crystal  space group  case  method  remark  result  experiment
VMoSi4  Cmmm  -  PET-OMat-S (machine-learned potential)  -  ΔH_f -0.5 eV/atom  -
LiNiF4  Cmmm  -  DFT-r2SCAN  -  net spin moment 0.2 μB/atom  -
Cd4Mn2Se3Te3  Pm  -  RPBE  -  largest local spin magnetic moment μ_spin 4.236 μ_B  -
rutile magnesium fluoride  -  -  DFT-r2SCAN  -  temperature of fusion (T_fus) 1514 K  melting point = 1535 K
Ta3SbS10  P4mm  -  DFT-PBE  -  calculated energy gap 0.0 eV  -
cubic europium titanium oxide  -  -  DFT-PBEsol  -  largest local spin magnetic moment μ_spin 6.493 μ_B  -
K3RbSeTe4  Imm2  -  MACE-MPA-0 (machine-learned potential)  -  frequency of the highest optical mode at Γ in the computed cell 148.5 cm^-1; ΔE vs. R3m order -1.312 meV per atom  -
Na5Cl4I  P4/mmm  -  WC  -  calculated lowest direct band-gap energy E_dir 2.793 eV  -
Ta2Re2SeTe7  P3m1  under an applied pressure of 3 GPa  DFT-r2SCAN  -  density of states within about 0.4 eV of the Fermi energy 0.669 states/eV per atom  -
SnGeO4  Cmmm  -  rev-vdW-DF2  -  calculated energy gap 0.3 eV  -
Ge3Si  P-6m2  uniaxially strained by +2% along [0001], zero transverse strain  DFT-HSE06  -  calculated energy gap 0.6 eV  -
PbSnSSe  R3m  shear strain of +4.5% between the [1-100] and [0001] directions  DFT-PBE  doubtful: the gap is so narrow that the bands may be crossed or inverted  calculated lowest direct band-gap energy E_dir 0.080 eV  -
cassiterite (stannic oxide)  -  -  DFT-PBE  -  single-crystal elastic constant C33 374.2 GPa; single-crystal elastic constant C44 84.38 GPa; isotropic Poisson ratio (VRH) 0.289; v_L (polycrystal) 6.545 km s⁻¹; transverse wave speed c_T in a polycrystalline solid 3.565 km s⁻¹; Debye temperature from elastic wave velocities 508.6 K  C33 = 449.6 GPa (single crystal), C44 = 103.1 GPa (single crystal, 300 K), Poisson's ratio = 0.29 (298 K), longitudinal speed of sound = 6.95 km/s (cassiterite, mean value for mineral), transverse speed of sound = 3.4 km/s (cassiterite), Debye temperature = 570 K
lithium indium sulfide (LiInS2)  P3m1  -  DFT-PBEsol  -  direction-averaged hole mass m_h (harmonic mean) 0.805 mₑ; shear modulus (VRH average) 14.33 GPa; modulus of elasticity (Hill average) 38.03 GPa; single-crystal elastic constant C11 69.77 GPa; single-crystal elastic constant C12 35.73 GPa  -
stibiocolumbite (SbNbO4)  -  (001) in-plane biaxial strain of +0.5%  DFT-r2SCAN  without LO-TO splitting  highest optical phonon frequency at Γ 900 cm^-1  -
platinum ditelluride (PtTe2)  -  2D sheet, +2.25% uniaxial strain along the shortest lattice vector, other dimensions fixed  DFT-PBE  -  calculated energy gap 0.7 eV  -
zirconium titanate (ZrTiO4)  F-43m  -  DFT-PBEsol  doubtful  average nearest-neighbor distance 1.832 Å  -
HfZrSe3Te  P3m1  +1% biaxial strain in the (0001) plane  DFT (LDA)  -  density of states within about 0.2 eV of the Fermi energy 0.189 states/eV per atom  -
HfWGeSiO8  P-1  -  DFT-r2SCAN  -  ρ 8.043 g/cc; average nearest-neighbor distance 1.846 Å; cell parameter a 4.608 Å; lattice constant b 5.418 Å; c-axis length 5.422 Å; average distance from the W site to its 6 nearest neighbors 2.010 Å  -
L10 CoNi  -  under an applied pressure of 15 GPa  vdW-DF-cx  -  density of states within about 0.2 eV of the Fermi energy 1.070 states/eV per atom; average band velocity magnitude at E_F 3.465 10⁵ m/s; spin polarisation near the Fermi level -71.36 %; largest local spin magnetic moment μ_spin 1.549 μ_B  CoNi (alloy, Fm-3m) at ambient pressure: ordered moment = 1.8 μB (for Co, neutron diffuse scattering)
Ga3Al4P7  R3m  R3m order with 43% unlike pairs  DFT-HSE06  -  calculated energy gap 2.2 eV  -
Ca2TiVO6  P4/mmm  at 3 GPa  DFT-r2SCAN  doubtful  largest local spin magnetic moment μ_spin 0.732 μ_B  -
cubic BaFeO3  -  -  RPBE  -  V/N 13 Å³/atom  BaFeO3 (R3m): volume = 13.08 Å³/atom (293 K, diffraction)
IrV3O6  R3m  (0001) in-plane biaxial strain of +1.5%  PET-OMAD-S (machine-learned potential)  -  V/N 20 Å³/atom  -